| Crystal | Space group | System | Method | Result | lab value |
|---|---|---|---|---|---|
| CoCuZr$_2$ | #6 | +0.75% strain applied along the [001] axis | DFT-PBEsol | density of states N(E) averaged over approximately E$_F$ ± 0.2 eV 0.910 states/eV per atom; ⟨v$_F$⟩ 2.270 10⁵ m/s | - |
| N$_4$WZr$_3$ | #187 | - | PET-OMAD-S (machine-learned potential) | formation energy from the elements -1.5 eV per atom | - |
| ramsdellite MnO2 | Pnma | - | DFT-PBEsol | magnetization M 0.0 μB/atom | - |
| SnTi$_{12}$TlZn$_2$ | #187 | - | MACE-MPA-0 (machine-learned potential) | bulk elastic modulus 112 GPa | - |
| AlCuSSe | #160 | (11-20) biaxial strain, ε = -1.5% | PBEsol+D3(BJ) | average volume per atom 19 Å^3/atom | - |
| AlP | P-6m2 | - | DFT-PBEsol | density of states N(E) averaged over approximately E$_F$ ± 0.2 eV 0.307 states/eV per atom; ⟨v$_F$⟩ 11.54 10⁵ m/s; energy relative to wurtzite 403.0 meV per atom | - |
| GeSb$_2$Se$_2$Te$_2$ | - | two-dimensional (2D) nanosheet | DFT (LDA) | CBM effective mass 0.10 m_0 | - |
| LaScO3 | P3m1 | - | DFT-PBE | calculated band gap E$_g$ 3.5 eV | LaScO3 (Pnma): band gap = 6.0 eV (onset of optical conductivity) |